DFT results

Q: What does DFT-HSE06 give for triclinic ZrHf<sub>3</sub>S<sub>7</sub>Se (P1)?
A: The computed max. energy gap near E<sub>F</sub> is 1.396 eV and the computed E<sub>LUMO</sub> − E<sub>HOMO</sub> is 1.396 eV.

Task: estimate the DFT-HSE06 result for monoclinic NbAlLu<sub>4</sub>O<sub>10</sub> (Cc).
Answer: computed max. energy gap near E<sub>F</sub> 5.073 eV and computed E<sub>LUMO</sub> − E<sub>HOMO</sub> 5.073 eV

Q: What does DFT-PBEsol give for K incorporated on the Ba sublattice in fluorite-type barium chloride (12.5% K)?
A: The computed max. energy gap near E<sub>F</sub> is 5.490 eV and the computed E<sub>LUMO</sub> − E<sub>HOMO</sub> is 0.000 eV.

Task: estimate the DFT-r2SCAN result for Li2MgMn3O8 (R-3m).
Answer: computed max. energy gap near E<sub>F</sub> 2.063 eV and computed E<sub>LUMO</sub> − E<sub>HOMO</sub> 2.063 eV

Q: What does DFT-PBEsol give for Cl incorporated on the Te sublattice (next to 1 Cd and 3 Mg) in hexagonal ZnCdMgTe<sub>3</sub> (P6<sub>3</sub>mc) (1 in 18)?
A: The computed max. energy gap near E<sub>F</sub> is 0.842 eV and the computed E<sub>LUMO</sub> − E<sub>HOMO</sub> is 0.000 eV.

Task: estimate the RPBE result for La incorporated on the Y sublattice in monoclinic yttrium tantalate (YTaO<sub>4</sub>) (P2<sub>1</sub>) (1 in 4).
Answer: computed max. energy gap near E<sub>F</sub> 3.024 eV and computed E<sub>LUMO</sub> − E<sub>HOMO</sub> 3.024 eV
In experiments on YTaO4 (P2/c), the optical gap is 5.1 eV (at an unstated temperature, from absorption and luminescence, on a powder).

Task: estimate the PBEsol+D3(BJ) result for rhombohedral ordered MgS<sub>0.5</sub>Se<sub>0.5</sub> (R3m).
Answer: computed max. energy gap near E<sub>F</sub> 2.780 eV and computed E<sub>LUMO</sub> − E<sub>HOMO</sub> 2.780 eV

Q: What does PBE0 give for a neutral In-on-Ga antisite (next to 1 As and 3 P) in In2Ga2P3As (R3m) (32-atom cell)?
A: The computed max. energy gap near E<sub>F</sub> is 1.733 eV and the computed E<sub>LUMO</sub> − E<sub>HOMO</sub> is 1.733 eV.

Task: estimate the HSE06@PBE result for C incorporated on the N sublattice (next to 3 Si) in hexagonal ordered Ge<sub>1.5</sub>Si<sub>1.5</sub>N<sub>4</sub> (P-6) (1 in 16) (remark: doubtful).
Answer: computed max. energy gap near E<sub>F</sub> 1.861 eV

Q: What does HSE06@PBE give for monoclinic Mg<sub>6</sub>As<sub>2</sub>BiSb (C2)?
A: The computed max. energy gap near E<sub>F</sub> is 1.172 eV and the computed E<sub>LUMO</sub> − E<sub>HOMO</sub> is 1.172 eV.

Q: What does DFT (LDA) give for Sb incorporated on the S sublattice in a sheet of gallium(II) sulfide (GaS) (1 in 18)?
A: The computed max. energy gap near E<sub>F</sub> is 1.534 eV and the computed E<sub>LUMO</sub> − E<sub>HOMO</sub> is 0.000 eV.

Task: estimate the HSE06+D3(BJ)-ATM result for orthorhombic ZnMgGe<sub>4</sub>O<sub>10</sub> (Amm2).
Answer: computed max. energy gap near E<sub>F</sub> 3.841 eV and computed E<sub>LUMO</sub> − E<sub>HOMO</sub> 3.841 eV

Q: What does r2SCAN+rVV10 give for Bi incorporated on the Sn sublattice (site 2 of 2) in tetragonal Sn<sub>2</sub>PbO<sub>3</sub> (P4/nmm) (1 in 8)?
A: The computed max. energy gap near E<sub>F</sub> is 0.260 eV and the computed E<sub>LUMO</sub> − E<sub>HOMO</sub> is 0.000 eV.

Task: estimate the revPBE result for orthorhombic ordered Ge<sub>0.5</sub>Si<sub>0.5</sub>O<sub>2</sub> (Cmmm) (under -1% of biaxial strain in the (001) plane ({001} on the underlying tetragonal axes)).
Answer: computed max. energy gap near E<sub>F</sub> 3.348 eV and computed E<sub>LUMO</sub> − E<sub>HOMO</sub> 3.348 eV

Task: estimate the LDA (VWN) result for trigonal molybdenum sulfide selenide (MoSeS) (P-3m1) (under +3.6% of biaxial strain in the (0001) plane (on the ordered crystal's own axes)).
Answer: computed max. energy gap near E<sub>F</sub> 0.437 eV and computed E<sub>LUMO</sub> − E<sub>HOMO</sub> 0.437 eV
Experimentally, MoSeS (P3m1) has a band gap of 1.96 eV (film, 1 layer, 13 K, scanning tunnelling spectroscopy).

Task: estimate the HSE06@PBE result for neutral Ca on the Mg site in trigonal MgCaTe<sub>2</sub> (P3m1) (under +1.2% of biaxial strain in the (0001) plane, 36-atom cell).
Answer: computed max. energy gap near E<sub>F</sub> 2.994 eV and computed E<sub>LUMO</sub> − E<sub>HOMO</sub> 2.994 eV

Task: estimate the DFT-PBE result for N incorporated on the Si sublattice (site 3 of 3) in orthorhombic barium disilicide (1 in 16).
Answer: computed max. energy gap near E<sub>F</sub> 0.780 eV and computed E<sub>LUMO</sub> − E<sub>HOMO</sub> 0.000 eV
In experiments on undoped BaSi2 (orthorhombic BaSi2 type, Pnma), the band gap is 1.3 eV (300 K, indirect).

Task: estimate the DFT-PBEsol result for Ag substituting for Zn in zinc blende ZnS (F-43m) (6.25% Ag).
Answer: computed max. energy gap near E<sub>F</sub> 2.111 eV and computed E<sub>LUMO</sub> − E<sub>HOMO</sub> 0.000 eV
When undoped ZnS (zincblende, F-43m) is measured, the band gap is 3.8 eV (direct).

Task: estimate the DFT-r2SCAN result for trigonal Zn<sub>2</sub>MgO<sub>3</sub> (P3m1).
Answer: computed max. energy gap near E<sub>F</sub> 1.760 eV and computed E<sub>LUMO</sub> − E<sub>HOMO</sub> 1.760 eV
When Zn2MgO3 (alloy, P63mc) is measured, the band gap is 3.99 eV (film, optical transmission).

Task: estimate the DFT-HSE06 result for rock salt lithium hydride.
Answer: computed max. energy gap near E<sub>F</sub> 3.979 eV and computed E<sub>LUMO</sub> − E<sub>HOMO</sub> 3.979 eV

Q: What does r2SCAN+D3(BJ) give for HfPtS2Se2 (Pm)?
A: The computed max. energy gap near E<sub>F</sub> is 0.828 eV and the computed E<sub>LUMO</sub> − E<sub>HOMO</sub> is 0.828 eV.

Task: estimate the DFT (LDA) result for a neutral missing Pb atom (site 1 of 2) in tetragonal PZT 50/50 (Pb<sub>2</sub>ZrTiO<sub>6</sub>) (P4mm) (30-atom cell).
Answer: computed max. energy gap near E<sub>F</sub> 1.885 eV and computed E<sub>LUMO</sub> − E<sub>HOMO</sub> 0.000 eV

Q: What does DFT (LDA) give for GeSi5N8 (Pm)?
A: The computed max. energy gap near E<sub>F</sub> is 3.998 eV and the computed E<sub>LUMO</sub> − E<sub>HOMO</sub> is 3.998 eV.

Q: What does GFN1-xTB (tight binding) give for a neutral native S interstitial in monoclinic ordered Zr<sub>0.5</sub>Ti<sub>0.5</sub>S<sub>2</sub> (P2<sub>1</sub>/m) (24-atom cell) (remark: doubtful: it relaxed to a cell whose proportions differ from the given one's by over 8%)?
A: The computed max. energy gap near E<sub>F</sub> is 0.337 eV and the computed E<sub>LUMO</sub> − E<sub>HOMO</sub> is 0.337 eV.

Q: What does DFT-PBE give for rhombohedral IGZO (InGaZnO<sub>4</sub>) (R3m)?
A: The computed max. energy gap near E<sub>F</sub> is 1.113 eV and the computed E<sub>LUMO</sub> − E<sub>HOMO</sub> is 1.113 eV.
In the lab, InGaZnO4 (R-3m) shows a band gap of 3.5 eV (single crystal).

Q: What does HSE03 give for Zn incorporated on the Al sublattice (6-fold site) in orthorhombic magnesium aluminate (MgAl<sub>2</sub>O<sub>4</sub>) (Imma) (1 in 8)?
A: The computed max. energy gap near E<sub>F</sub> is 4.896 eV, the computed E<sub>LUMO</sub> − E<sub>HOMO</sub> is 0.043 eV, the net spin magnetic moment per cell is 0.995 μ_B and the maximum site-projected spin moment is 0.176 μ_B.

Q: What does DFT-PBE give for a neutral native P interstitial in orthorhombic Al<sub>5</sub>GaP<sub>6</sub> (C222) (24-atom cell) (remark: doubtful)?
A: The computed max. energy gap near E<sub>F</sub> is 0.273 eV.

Q: What does r2SCANh give for In incorporated on the Ge sublattice (site 2 of 2) in orthorhombic ordered Ge<sub>0.75</sub>Si<sub>0.25</sub>O<sub>2</sub> (Cmmm) (1 in 6)?
A: The computed max. energy gap near E<sub>F</sub> is 3.257 eV and the computed E<sub>LUMO</sub> − E<sub>HOMO</sub> is 0.000 eV.

Task: estimate the DFT-r2SCAN result for a neutral missing In atom in monoclinic InScY<sub>2</sub>N<sub>4</sub> (C2/m) (32-atom cell) (remark: doubtful: the moment doesn't fit the electron count, so bands are partly filled on this k-mesh).
Answer: computed max. energy gap near E<sub>F</sub> 1.335 eV and computed E<sub>LUMO</sub> − E<sub>HOMO</sub> 0.000 eV

Task: estimate the DFT-PBE result for As substituting for S in a sheet of InGaSSe (1 in 9).
Answer: computed max. energy gap near E<sub>F</sub> 0.876 eV and computed E<sub>LUMO</sub> − E<sub>HOMO</sub> 0.177 eV

Task: estimate the PBE0@PBE result for a neutral O vacancy (site 4 of 4) in HfZrO4 (Pc) (24-atom cell).
Answer: computed max. energy gap near E<sub>F</sub> 3.797 eV and computed E<sub>LUMO</sub> − E<sub>HOMO</sub> 2.362 eV

Task: estimate the HSE03 result for Ge3Si5 (Pm).
Answer: computed max. energy gap near E<sub>F</sub> 0.863 eV and computed E<sub>LUMO</sub> − E<sub>HOMO</sub> 0.863 eV